1. CHfSiO6 in #1, +2% biaxial strain in the (100) plane: DFT (PBE) mean electron effective mass 1.97 m_e
2. Ta2NbMoC4 in R3m: PET-OMat-S (machine-learned potential) volume 11.1 Å³/atom
3. Cr3SnO8 in C2/m, at 6 GPa: MACE-MPA-0 (machine-learned potential) volume 10.4 Å³/atom
4. manganese metastannate (MnSnO3) in #161: rigid-ion Morse (force field) (remark: not the ground state) shear modulus (Hill average) 90.33 GPa, Young's modulus (Hill average) 229.5 GPa, elastic constant C11 285.6 GPa, elastic constant C12 104.6 GPa, elastic constant C13 114.8 GPa, elastic constant C33 258.6 GPa
5. cesium zirconium iodide (Cs2ZrI6) in #225: PET-MAD-S 1.6+D3(BJ) (machine-learned potential) volume 43.0 Å³/atom
6. Fe2Sn in #65: DFT (PBE) density of states within about 0.4 eV of the Fermi level 0.942 states/eV per atom, largest spin moment on one atom 2.100 μB
7. tungsten disulphide (WS2) in #194, +1.5% uniaxial strain along [1-100]: GW (G0W0 from PBE) calculated band gap 1.25 eV; vs measured: unstrained WS2 (P63/mmc): band gap = 1.35 eV (indirect)
8. CrGaO3 in #155: DFT (PBE) largest spin moment on one atom 2.945 μB
9. LiAgCl2 in #166: PBE+D3(BJ) (remark: without LO-TO splitting) highest zone-center phonon frequency 295 cm-1
10. La2FeAlO6 in Fm-3m, at 2.5 GPa: hybrid DFT (HSE06) largest spin moment on one atom 2.894 μB
11. Mo3AlC2 MAX phase: DFT (PBEsol) lattice constant a 3.029 Å, lattice constant c 18.41 Å, density 7.693 g/cm³, mean distance to the nearest neighbour 2.214 Å
12. Cs4RbF5 in C2/m: SevenNet-l3i5 (machine-learned potential) volume 27.7 Å³/atom
13. In7NP6 in #44: DFT (PBEsol) longest distance from In to its first shell of neighbours 2.564 Å
14. Pb3ZnTe4 in #65: DFT (PBEsol) formation energy -0.27 eV/atom
15. half-Heusler ScPtSb in #216: MACE-MPA-0 (machine-learned potential) shear modulus (Hill average) 50.04 GPa, Young's modulus (Hill average) 130.9 GPa, elastic constant C11 168.9 GPa, elastic constant C12 86.35 GPa, elastic constant C44 56.89 GPa, Poisson's ratio (Hill average) 0.308
16. Te2As2S in #12, +1.2% biaxial strain in the (100) plane: PET-OMat-S+D3(BJ) (machine-learned potential) volume 25.4 Å³/atom
17. aluminium oxide (Al2O3) in #148: rigid-ion Morse (force field) volume 8.6 Å³/atom; vs measured: Al2O3 (R-3c): volume = 8.53 Å³/atom (diffraction)
18. NbTa5IrPt in #25: PET-OMat-S (machine-learned potential) volume 17.4 Å³/atom
19. ZnTe in P63mc, +2% biaxial strain in the (0001) plane, other dimensions held: HSE06@PBE calculated smallest direct gap 1.931 eV; vs measured: unstrained ZnTe (cubic, F-43m): band gap = 2.2 eV (298 K)
20. macedonite (lead titanium oxide): DFT (PBEsol) (remark: doubtful) lattice constant c 4.190 Å, mean distance from the Pb site to its 12 nearest neighbours 2.843 Å; vs measured: a = 3.904, c = 4.15 Å (tetragonal perovskite, 298 K)
21. Co8Ge5Si3 in #146, +4.5% shear strain between [0001] and [1-100]: SCAN density of states within about 0.4 eV of the Fermi level 0.437 states/eV per atom
22. selenium (Se) in #152, at 4 GPa: DFT (PBE) (remark: doubtful: it includes the strain energy of another functional's geometry) enthalpy relative to the P3221 structure -0.100 meV/atom
23. Pb4Nb2O9 in #164: DFT (PBE) mean electron effective mass 0.67 m_e
24. GeSb2Se2Te2, ultrathin sheet: HSE06@PBE (remark: doubtful: the step to a band edge, which was taken from another method's bands, may not hold here) calculated band gap 0.95 eV